Calculated properties

## alpha-GaPO4 [P3121], -1% biaxial strain in the (0001) plane
PBE results
atomic volume: 13 Å³/atom
experimental value: unstrained GaPO4 (P3121): volume = 12.74 Å³/atom (293 K, diffraction)